Calculations on Ba2Mo2CO5 (space group P4/mmm) with MS-PBEl yield an average volume per atom of 13.6 Å^3/atom. Calculations on tetragonal SrTiO$_3$ (-2% (001) biaxial strain) with rigid-ion Morse (force field) (remark: doubtful) yield an average volume per atom of 11.8 Å^3/atom. In the lab, unstrained SrTiO3 (I4/mcm) shows a volume of 11.84 Å³/atom (diffraction). Calculations on AlGaPbBr$_6$ (space group R3) (uniaxially strained by +1% along [11$\bar{2}$0]) with r2SCAN+D3(BJ) yield an average volume per atom of 33.6 Å^3/atom. With GGA-PBEsol, we obtain for HgZn$_6$Se$_7$ (space group R3m) an average volume per atom of 23.2 Å^3/atom.